DFT results

TaScMg2O6 (space group R3) (-0.75% (0001) biaxial strain) was studied in DFT-PBEsol, where its low-frequency dielectric constant equals 18.4.

alpha-gallia (+4.5% [1-100] uniaxial strain, lateral dimensions fixed) was studied in DFT-PBEsol, where its low-frequency dielectric constant equals 17.9. When Ga2O3 (alpha, corundum, R-3c) is measured, the static permittivity is 18.01 (film, along c, 300 K, infrared ellipsometry with LST relation).